Compound & Symmetry & System & measured & Functional & Remark & Result \\
\hline
PdInSn & No. 216 & - & - & DFT-HSE06 & - & volume 22.1 Å³ per atom \\
cubic Mg$_{2}$Si & - & - & volume = 21.34 Å³/atom (diffraction) & DFT-HSE06 & - & volume 21.2 Å³ per atom \\
Hg$_{3}$Mg$_{3}$S$_{5}$Te & No. 156 & - & - & DFT-PBEsol & - & bulk modulus K 54 GPa \\
VTe$_{4}$ & No. 124 & - & - & DFT (LDA) & - & calculated band-gap energy 0.00 eV \\
HfVTi2N4 & Pmm2 & - & - & DFT-PBEsol & - & room-temperature resistivity 35.7 μΩ cm \\
PNO & No. 9 & (001) in-plane biaxial strain of +1.5% & - & vdW-DF-C09 & - & strain-induced change in total energy 1.048 meV atom⁻¹; average in-plane stress (tensile positive) 0.941 GPa \\
B2 MnPd & No. 221 & under +3.6% shear between [110] and [001] & - & PBEsol+DMFT & not the ground state & maximum PM-phase persistent d-shell moment 3.976 μ_B; max. instantaneous d moment 4.053 μ_B \\
MgMoN$_{2}$ & No. 194 & P = 12 GPa & - & B3PW91 & - & calculated band-gap energy 1.83 eV \\
Ca$_{4}$GaSn & No. 123 & - & - & LDA (VWN) & - & electronic density of states near the Fermi level (within about 0.2 eV) 1.007 states/eV per atom \\
Fe$_{5}$NiGa$_{2}$ & No. 139 & (100) in-plane biaxial strain of -2% & - & optB86b-vdW & - & total magnetic moment per atom 1.46 μB/atom \\
ordered CdS$_{0.8}$Se$_{0.2}$ & No. 160 & - & - & B3LYP & - & calculated minimum direct band gap 1.813 eV \\
Ti$_{3}$NbNi$_{2}$ & No. 123 & - & - & optB86b-vdW & doubtful: it includes the strain energy of another functional's geometry & formation energy -0.23 eV per atom \\
SrZnC2O6 & R-3 & +1.5% biaxial strain in the (10-10) plane & - & DFT-r2SCAN & - & unit-cell edge length c 16.88 Å; ρ 3.861 g cm⁻³; average nearest-neighbor distance ⟨d$_{NN}$⟩ 1.491 Å; shortest Sr nearest-neighbour distance 2.539 Å; maximum first-shell bond length around strontium 2.562 Å; strain along the (10$\bar{1}$0) plane normal -1.377 % \\
IrPtCu$_{2}$Al$_{4}$ & No. 156 & - & - & DFT-PBEsol & - & bulk modulus K 161 GPa \\
Sr4Ta2O9 & P63/m & - & - & DFT-HSE06 & - & formation energy -3.09 eV per atom \\
Ca$_{3}$Sc$_{2}$O$_{7}$ & No. 139 & - & - & r²SCAN+rVV10 & - & formation energy -2.98 eV per atom \\
AuSn$_{2}$Bi$_{3}$ & No. 9 & - & - & PET-MAD-S 1.6 (machine-learned potential) & - & formation energy 0.12 eV per atom \\
ordered AlSe$_{0.5}$S$_{0.5}$ & No. 10 & - & - & DFT-HSE06 & without LO-TO splitting & highest phonon wavenumber at q = 0 (without LO–TO splitting) 482 1/cm \\
zinc-blende CdSe & - & under biaxial strain of +2% in the (110) plane, other dimensions fixed & - & bond-order (force field) & - & strain-induced change in total energy 8.037 meV atom⁻¹; average in-plane stress (tensile positive) 2.237 GPa \\
K$_{2}$AgAuH$_{6}$ & No. 139 & - & - & DFT-HSE06 & - & calculated band-gap energy 2.62 eV \\
MgAgIn & No. 216 & - & - & LAK & - & electronic density of states near the Fermi level (within about 0.2 eV) 0.407 states/eV per atom; average electron speed at the Fermi level 11.09 10⁵ m/s \\
BaRh3Ga2 & P6/mmm & - & - & DFT (LDA) & doubtful: it includes the strain energy of another functional's geometry & formation energy -0.61 eV per atom \\
Ca2SnSe3 & P-3m1 & - & - & DFT-r2SCAN & - & formation energy -1.65 eV per atom \\
Mg3CdSSeTe2 & Cm & at 4 GPa & - & PET-MAD-S 1.6 (machine-learned potential) & - & volume 27.1 Å³ per atom \\